Calculations on Ga2AlAs3 in Imm2 (+0.8% uniaxial strain along [010]) with DFT (PBE) yield a unit-cell edge length a of 4.065 angstrom, a unit-cell edge length b of 12.28 angstrom, a cell parameter along the c axis of 5.716 angstrom, a ρ$_{calc}$ of 4.552 g/cm³, an average nearest-neighbor distance ⟨d$_{NN}$⟩ of 2.487 angstrom and a minimum first-shell distance around Ga of 2.490 angstrom. Calculations on zinc-blende MnN in F-43m (+2% biaxial strain in the (110) plane, other dimensions held) with DFT (r2SCAN) yield a strain energy of 13.69 meV atom⁻¹ and an avg. in-plane stress (+ = tension) of 11.55 GPa. With DFT (PBEsol), we obtain for Sc$_2$CH$_2$ in I-4m2 a hole eff. mass (directional harmonic avg.) of 0.543 m₀. With PET-MAD-S 1.6+D3(BJ) (machine-learned potential), we obtain for Mg3S2Se in P3m1 an E$_f$ of -1.63 eV/atom. With DFT (PBEsol), we obtain for Ga$_2$PAs in P3m1 a calculated VBM–CBM gap of 0.94 eV. In the lab, Ga2PAs (alloy, F-43m) shows a band gap of 2.0 eV (300 K). With DFT (r2SCAN), we obtain for Ag in Im-3m an avg. Fermi velocity v$_F$ of 14.40 10⁵ m/s. Calculations on NaBeSb in P6$_3$/mmc with GW (G0W0 from PBE) yield a calculated VBM–CBM gap of 1.46 eV. With DFT (PBE), we obtain for Fe$_3$PdN in Pm-3m a near-Fermi-level density of states (DOS, window half-width ≈ 0.2 eV) of 0.841 states/eV per atom, a spin polarization near the Fermi level of -68.70 %, a highest spin magnetic moment among all atomic sites of 2.613 Bohr magnetons, a Drude ħω_p (rms average over x, y and z) of 3.771 eV and a direction-averaged resistivity scaling figure of merit (ρ$_{0λ}$) of 10.81 10⁻¹⁶ Ω m².